DFT results

WC run on Fe in Fm-3m finished: N(E) within ~0.2 eV of E_F = 1.548 states/eV per atom, ⟨v_F⟩ = 3.899 10⁵ m/s
r2SCAN run on SnWS2Se2 in P3m1, #156 finished: N(E) within ~0.2 eV of E_F = 0.241 states/eV per atom
PBEsol run on Sn3Ge2Si in P3m1, #156 finished: N(E) within ~0.2 eV of E_F = 0.143 states/eV per atom
r2SCAN run on AgAl3 in Pm-3m finished: N(E) within ~0.2 eV of E_F = 0.323 states/eV per atom, ⟨v_F⟩ = 13.73 10⁵ m/s
LDA run on rock-salt HfN finished: N(E) within ~0.2 eV of E_F = 0.294 states/eV per atom, ⟨v_F⟩ = 11.20 10⁵ m/s, isotropic shear modulus μ (Hill approximation) = 178.4 GPa, VRH Young's modulus = 449.2 GPa, second-order elastic constant C11 = 698.3 GPa, second-order elastic constant C12 = 116.4 GPa; vs observed: shear modulus = 141 GPa (isotropic average), Young's modulus = 530 GPa (fcc), C11 = 679 GPa (295 K, neutron scattering), C12 = 119 GPa (rock salt)
LAK run on Ti2NbN3 in I4/mmm, #139, ε_biax = +2.25% in the (001) plane finished: N(E) within ~0.2 eV of E_F = 0.454 states/eV per atom
PBEsol run on Lu2VCrO6 in P4/mmm, #123 finished: N(E) within ~0.2 eV of E_F = 0.348 states/eV per atom, spin polarisation in the vicinity of the Fermi level = 29.15 %, largest local spin magnetic moment μ_spin = 2.288 μB
r2SCAN run on AgCu in P4/mmm finished: N(E) within ~0.2 eV of E_F = 0.280 states/eV per atom, ⟨v_F⟩ = 10.42 10⁵ m/s
PBEsol run on Ni2MnIn in Fm-3m, #225 finished: N(E) within ~0.2 eV of E_F = 0.691 states/eV per atom, ⟨v_F⟩ = 4.589 10⁵ m/s, spin polarisation in the vicinity of the Fermi level = -34.68 %, largest local spin magnetic moment μ_spin = 3.549 μB; vs observed: ordered moment = 3.7 μB (for Mn, 15 K, XMCD)
r2SCAN run on SnTaSeTe3 in P3m1, #156 finished: N(E) within ~0.2 eV of E_F = 0.771 states/eV per atom
PBE run on WMoN2 in Pmc21, +1.5% biaxial strain in the (100) plane finished: N(E) within ~0.2 eV of E_F = 0.413 states/eV per atom
PBE run on MgFeO2 in R-3m, -1.6% biaxial strain in the (0001) plane finished: N(E) within ~0.2 eV of E_F = 0.380 states/eV per atom, ⟨v_F⟩ = 2.018 10⁵ m/s, spin polarisation in the vicinity of the Fermi level = -100 %, largest local spin magnetic moment μ_spin = 3.548 μB